DFT results

compound	space group	case	lab value	theory	remark	maximum zone-center phonon frequency (no LO-TO splitting) [cm⁻¹]
HfS	I41md	-3% biaxial strain in the (001) plane	-	r2SCAN meta-GGA	without LO-TO splitting	369
CrRu2Ga	No. 225	-	-	r2SCAN meta-GGA	doubtful; without LO-TO splitting	232
bismuth tetratitanate	No. 12	under biaxial strain of +2% in the (001) plane, other dimensions fixed	-	HSE06 hybrid DFT	without LO-TO splitting	894
In4P2AsSb	I-42m	-	-	PET-OMAD-S (machine-learned potential)	without LO-TO splitting	297
ordered Mo0.375W0.625	No. 25	-	-	PET-OMAD-S (machine-learned potential)	without LO-TO splitting	266
ordered Hg0.2Zn0.8S0.2Te0.8	No. 160	under uniaxial strain of -0.5% in the [1-100] direction	-	DFT (PBEsol)	without LO-TO splitting	302
RbNiBiF6	No. 143	-	-	HSE06 hybrid DFT	without LO-TO splitting	441
In6P3AsSb2	No. 156	under uniaxial strain of -1.5% in the [1-100] direction	-	DFT (PBEsol)	without LO-TO splitting	313
Rb2TeO2F4	No. 87	under uniaxial strain of -1.6% in the [001] direction	-	r2SCAN meta-GGA	without LO-TO splitting	835
CaMnF6	No. 148	under biaxial strain of +1.5% in the (0001) plane, other dimensions fixed	-	HSE06 hybrid DFT	without LO-TO splitting	655
ordered AlP0.8As0.2	No. 119	pressurized to 3 GPa	-	r2SCAN meta-GGA	without LO-TO splitting	495
Pb3HgSe2Te2	No. 166	-	-	GFN1-xTB (tight binding)	without LO-TO splitting	186
CoNiCu	Imm2	-	-	r2SCAN meta-GGA	without LO-TO splitting	265
Zr4NiSi	No. 97	-	-	MACE-MPA-0 (machine-learned potential)	without LO-TO splitting	212
Ti4C5	I4/m	-	-	DFT (PBEsol)	without LO-TO splitting	616
AgGaSTe	I212121	-	-	DFT (PBEsol)	without LO-TO splitting	314
FeRhPt4	No. 38	-	-	MACE-MPA-0 (machine-learned potential)	without LO-TO splitting	186
Sn2TiSe4Te2	No. 12	pressurized to 6 GPa	-	rVV10	without LO-TO splitting	254
CdInAlO4	No. 74	-	-	DFT (PBEsol)	without LO-TO splitting	648
ordered Ga0.5Al1.5NSb	No. 156	-	-	PET-OMat-S (machine-learned potential)	without LO-TO splitting	657
magnesium hexafluorotitanate	No. 12	-	-	r2SCAN+D3(BJ)-ATM	without LO-TO splitting	673
cubic KTO	-	+1.8% [001]/[110] shear strain	unstrained KTaO3 (Pm-3m): highest zone-centre phonon = 543 cm⁻¹ (powder, 300 K, infrared reflectivity)	DFT (PBEsol)	without LO-TO splitting	536
ScZr4Mg	No. 65	-	-	DFT (PBEsol)	without LO-TO splitting	263
BaPtZn	No. 194	under uniaxial strain of +2% in the [11-20] direction	-	DFT (PBEsol)	without LO-TO splitting	178